DFT results

Formula; Space group; System; Functional; Result; measured
orthorhombic LuFeO₃; -; -; HSE06 hybrid DFT; maximum site-projected spin moment 4.181 Bohr magnetons; LuFeO3 (P63cm): ordered moment = 2.84 μB (for Fe, 6 K, neutron diffraction)
tetragonal AlNbO₄; I4₁md, #109; cadmium substitutional on aluminum (CdAl), 1 in every 6 substituted; HSE06 hybrid DFT; "calculated occupied-unoccupied gap 2.008 eV; cell spin magnetic moment 1 Bohr magnetons; maximum site-projected spin moment 0.821 Bohr magnetons"; -